{"compound": "BaFeAlH₆", "space_group": "No. 149", "method": "r2SCAN meta-GGA", "formation energy per atom [eV/atom]": -0.29}
{"compound": "Co₇Ni", "space_group": "No. 164", "method": "r2SCAN meta-GGA", "calculated band gap [eV]": 0.00}
{"compound": "Sr2InReO6", "space_group": "P21/c", "method": "HSE06 hybrid DFT", "calculated minimum vertical gap between the valence and conduction bands [eV]": 1.47}
{"compound": "Li₂PbGeS₄", "space_group": "No. 121", "method": "DD-RSH-CAM with spin-orbit coupling", "calculated band gap [eV]": 2.50, "experiment": "optical gap 2.41 eV (reported as an indirect gap, at an unstated temperature)"}
{"compound": "CrSbO₄", "space_group": "No. 65", "method": "r2SCAN+U+rVV10", "volume [Å3/atom]": 10.7}
{"compound": "Y₃Ta₂N₆", "space_group": "No. 139", "method": "r2SCAN meta-GGA", "formation energy per atom [eV/atom]": -1.59}
{"compound": "K3BiO4", "space_group": "Pmn21", "method": "DFT (PBE)", "formation energy per atom [eV/atom]": -1.29}
{"compound": "RbKMnCl₅", "space_group": "No. 123", "method": "r2SCAN+U", "volume [Å3/atom]": 29.9}
{"compound": "Mo₂Be₃Si", "space_group": "No. 194", "method": "r2SCAN meta-GGA", "G-modulus [GPa]": 158, "E [GPa]": 383}
{"compound": "Rb₃TlF₆", "space_group": "No. 139", "method": "HSE06 hybrid DFT", "calculated band gap [eV]": 4.92}
{"compound": "Fe2Mo2O10H3", "space_group": "P-1", "method": "r2SCAN+U", "volume [Å3/atom]": 12.2}
{"compound": "Mg2BeP2", "space_group": "I41/acd", "method": "r2SCAN meta-GGA", "mass density [g/cm3]": 2.25, "decomposition energy ΔE_d (compound minus competing phases) [meV per atom]": 123, "cohesion energy [eV/atom]": 3.38}
{"compound": "PdCdH", "space_group": "No. 123", "method": "r2SCAN meta-GGA", "magnetization M [Bohr magnetons per atom]": 0.00}
{"compound": "Na4W5O16", "space_group": "I4/mmm", "method": "r2SCAN meta-GGA", "mass density [g/cm3]": 7.01, "decomposition energy ΔE_d (compound minus competing phases) [meV per atom]": 45, "cohesion energy [eV/atom]": 5.88, "electronic density of states at the Fermi level N(E_F) [per eV per atom]": 0.15}
{"compound": "URuAl", "space_group": "No. 189", "method": "r2SCAN meta-GGA", "largest atomic magnetic moment [μ_B]": 1.90, "Fermi-level spin polarization magnitude [%]": 16}
{"compound": "SmSb₂Te", "space_group": "No. 63", "method": "r2SCAN meta-GGA", "formation energy per atom [eV/atom]": -0.84}
{"compound": "Cd₃ZnS₄", "space_group": "No. 215", "method": "DD-RSH-CAM with spin-orbit coupling", "calculated DD-RSH-CAM minimum direct gap minus fundamental gap [eV]": 0.00}
{"compound": "NiPtAl₄", "space_group": "No. 123", "method": "r2SCAN meta-GGA", "magnetization M [Bohr magnetons per atom]": 0.00}
{"compound": "Re4Os5Pd", "space_group": "Amm2", "method": "r2SCAN meta-GGA", "mass density [g/cm3]": 20.98, "cohesion energy [eV/atom]": 7.54, "electronic density of states at the Fermi level N(E_F) [per eV per atom]": 0.53}
{"compound": "LaCo8BeSi4", "space_group": "I4/mcm", "method": "r2SCAN meta-GGA", "volume [Å3/atom]": 12.1}
{"compound": "Ni₂V₅S₁₀", "space_group": "No. 12", "method": "r2SCAN meta-GGA", "magnetization M [Bohr magnetons per atom]": 0.29}
{"compound": "LiMg2AlTe4", "space_group": "Pmn21", "method": "HSEsol", "calculated band gap [eV]": 3.18}
{"compound": "ZnAlSbTe", "space_group": "Pmc21", "method": "HSE06 hybrid DFT", "calculated minimum vertical gap between the valence and conduction bands [eV]": 2.09}
{"compound": "Li10Ti3Si2O15", "space_group": "Cmc21", "method": "r2SCAN meta-GGA", "magnetization M [Bohr magnetons per atom]": 0.00}